Calculated properties

At the r2SCAN meta-GGA level, Fe$_{2}$Ni (P-3m1) shows a largest atomic moment of 2.87 μB, a magnetisation of 2.17 T, a size of the spin polarisation at Fermi level of 72 % and a lead of parallel spins over the best other order of 151 meV per magnetic atom. According to DFT (PBEsol), PrNi2AlSi2 (Cmmm) has an energy of formation of -0.70 eV/atom. According to r2SCAN+U, the (100) surface plane of tetragonal tungstic oxide (P4/ncc) has a surface energy of 0.71 J/m2. According to AMSET (on r2SCAN's bands), α-germanium monoselenide (wavelength: 670, thickness: 2500, diameter: 30, bias: 5, gap: HSE06, bands: semilocal) has a mobility of electrons in the photodiode of 157.7 cm²/(V s) and a mobility of holes in the photodiode of 29.6 cm²/(V s). According to r2SCAN+rVV10, K3V5O14 (P-1) (temperature: 300) has a lattice thermal conductivity in its best direction at 300 K by the Boltzmann equation in r2SCAN of 0.73 W/(m K), a mean lattice thermal conductivity with one isotope of each element at 300 K by the Boltzmann equation in r2SCAN of 0.61 W/(m K), a share of the heat-carrying phonons' scattering that is by four-phonon collisions at 300 K by the Boltzmann equation in r2SCAN of 9.7 %, a free path beyond which half of the heat is carried at 300 K by the Boltzmann equation in r2SCAN of 12.7 nm, a lattice thermal conductivity along a at 300 K by the Boltzmann equation in r2SCAN of 0.54 W/(m K) and a lattice thermal conductivity along b at 300 K by the Boltzmann equation in r2SCAN of 0.59 W/(m K). According to r2SCAN+rVV10, HfTe (P4/nmm) has a density of 10.27 g/cm³, an energy above competing phases of 12 meV/atom, a cohesive energy of 5.40 eV/atom and a states at Fermi level of 0.56 per eV per atom. According to r2SCAN meta-GGA, Tl$_{2}$Ru$_{2}$O$_{7}$ pyrochlore (remark: the magnetic order is undecided) has a largest atomic moment of 1.11 μB and a magnetisation of 0.00 T. According to r2SCAN meta-GGA, AgCu$_{3}$Pd$_{2}$O$_{6}$ (Pmna) (remark: the magnetic order is undecided) has a largest atomic moment of 0.59 μB and a magnetisation of 0.08 T. At the HSE06 hybrid DFT level, chalcopyrite magnesium silicon nitride (temperature: 300, grain: 20) shows a lattice thermal conductivity along c at 300 K by the Boltzmann equation in HSE06 of 57.81 W/(m K). When MgSiN2 (Pna21) is measured, the thermal conductivity is 21.9 W/(m K) (ceramic). According to HSE06 hybrid DFT, BaLa$_{4}$Si$_{3}$O$_{13}$ (P-3) has a computed band gap of 6.49 eV. At the r2SCANh level, Sr3Ga2As4 (C2/c) shows a net moment of 0.00 μB/atom. At the rev-vdW-DF2 level, mercury(II) amidochloride (Pmma) shows a net moment of 0.00 μB/atom. At the Meep, on r2SCAN+rVV10 level, Mg$_{2}$Hf$_{2}$Te$_{4}$IBr$_{3}$ (P-3m1) shows a wire-grid extinction ratio at 193 nm of 47.9 dB and a wire-grid transmittance at 193 nm of 27 %. At the r2SCAN meta-GGA level, the (01-12) surface plane of Sc$_{4}$Hf$_{2}$Tc$_{3}$Al$_{3}$ (P-3m1) shows a surface energy of 1.92 J/m2. At the r2SCAN+rVV10 level, triclinic CaGe$_{2}$O$_{5}$ shows a density of 4.90 g/cm³, an energy above competing phases of 7 meV/atom and a cohesive energy of 5.42 eV/atom. Measurements on CaGe2O5 (phase not stated) find a density of 4.86 g/cm³. According to r2SCAN+U, PtVO$_{4}$ (P-42$_{1}$m) has a largest atomic moment of 0.87 μB, a magnetisation of 0.00 T and a lead of parallel spins over the best other order of -5 meV per magnetic atom. According to r2SCANh, LaAg$_{2}$Ti$_{2}$NbO$_{9}$ (Fmmm) has a computed least direct gap of 2.69 eV, a computed band gap with spin-orbit coupling of 2.62 eV, a density of 6.48 g/cm³ and an energy above competing phases of 24 meV/atom. According to r2SCAN+rVV10, SrZn(CN$_{2}$)$_{2}$ (Pnma) has a density of 3.38 g/cm³, an energy above competing phases of 47 meV/atom and a cohesive energy of 5.33 eV/atom. According to r2SCAN meta-GGA, antiperovskite Co$_{3}$SnC has a density of 9.13 g/cm³, an energy above competing phases of 148 meV/atom, a cohesive energy of 4.86 eV/atom and a states at Fermi level of 0.33 per eV per atom. According to r2SCAN meta-GGA, Ga$_{2}$GeAs$_{2}$ (R3m) has an energy of formation of -0.35 eV/atom. According to r2SCAN+rVV10, Na$_{5}$Ca$_{2}$N (R-3m) has a density of 1.39 g/cm³, an energy above competing phases of 6 meV/atom, a cohesive energy of 2.20 eV/atom and a states at Fermi level of 0.37 per eV per atom. According to Boltzmann transport with scattering in proportion to the density of states (r2SCAN's bands fitted to HSE06's, with spin-orbit coupling), LaScPd$_{2}$Bi$_{2}$ (R3m) (temperature: 300, bands: hse06, doping: 20) has a Seebeck coefficient with 10²⁰ electrons per cm³ at 300 K, with scattering in proportion to the density of states of -180 μV/K and a Seebeck coefficient with 10²⁰ holes per cm³ at 300 K, with scattering in proportion to the density of states of 34 μV/K. According to r2SCAN meta-GGA, ScCo2Si2 (I4/mmm) has a net moment of 0.00 μB/atom. At the r2SCAN+rVV10 level, ZnAuPS$_{4}$ (I-4) shows a shear modulus of 25 GPa and a Young's modulus of 65 GPa. At the r2SCAN meta-GGA level, tetragonal BiMg₃Sm (#129) shows a resistivity at 300 K of a square wire 8 nm wide in r2SCAN of 37.5 μΩ cm. At the r2SCAN meta-GGA level, Ag3SbTe4 (I-42m) shows an energy of formation of -0.06 eV/atom. At the G₀W₀@r2SCAN level, Pt$_{2}$Cu$_{4}$Zn (C2/m) (start: r²SCAN) shows a lifetime of electrons at 2 eV by G0W0 of 11.6 fs, an inelastic mean free path of electrons at 2 eV by G0W0 of 13.4 nm, a lifetime of holes at 2 eV by G0W0 of 8.1 fs, an inelastic mean free path of holes at 2 eV by G0W0 of 0.9 nm and an inelastic mean free path of electrons at 5 eV by G0W0 of 2.6 nm. According to r2SCAN meta-GGA, Ti$_{4}$SiC$_{3}$ MAX phase has a logarithmic mean energy of the phonons that couple of 30.3 meV, a London penetration depth without defects in r2SCAN of 62 nm, a coherence length without defects in r2SCAN of 210 nm, a spread of the superconducting gap over the Fermi surface in r2SCAN of 83 % and a product of λ and the phonons' mean square energy in r2SCAN of 810 meV². At the AMSET (on r2SCAN's bands) level, Ca2ScIn2GaO8 (Pmc21) (wavelength: 193, thickness: 2000, diameter: 80, bias: 5, gap: HSE06, bands: semilocal) shows a mobility of electrons in the photodiode of 125.6 cm²/(V s) and a mobility of holes in the photodiode of 7.3 cm²/(V s). According to r2SCAN+U, 2H-CuFeO2 (P63/mmc) has a largest atomic moment of 4.00 μB, a magnetisation of 0.00 T and a lead of parallel spins over the best other order of -12 meV per magnetic atom. Measurements on CuFeO2 (delafosite, R-3m) find an ordered moment of 4.4 μB (for Fe). Measurements on CuFeO2 (delafossite, rhombohedral, R-3m) find a saturation moment per atom of 1.25 μB (powder, in a saturating field, 8 K, pulsed-field magnetization). At the Boltzmann equation in PET-MAD, on a structure that the potential relaxed and DFT didn't level, KZr$_{2}$Ni$_{2}$Bi$_{2}$Sb (P3m1) (temperature: 300) shows a mean lattice thermal conductivity at 300 K by the Boltzmann equation in a learned potential of 2.69 W/(m K), a lattice thermal conductivity in its best direction at 300 K by the Boltzmann equation in a learned potential of 3.66 W/(m K), a lattice thermal conductivity in its worst direction at 300 K by the Boltzmann equation in a learned potential of 0.74 W/(m K), a ratio of the best direction's lattice thermal conductivity to the worst's at 300 K by the Boltzmann equation in a learned potential of 4.94, a mean lattice thermal conductivity with one isotope of each element at 300 K by the Boltzmann equation in a learned potential of 2.71 W/(m K) and a mean width of the phonons, as a share of their frequency, at 300 K by the Boltzmann equation in a learned potential of 1.20 %. At the r2SCAN+rVV10 level, RbAu$_{3}$SnSi$_{2}$Te$_{6}$ (P3) shows a density of 6.42 g/cm³, an energy above competing phases of 38 meV/atom and a cohesive energy of 3.35 eV/atom.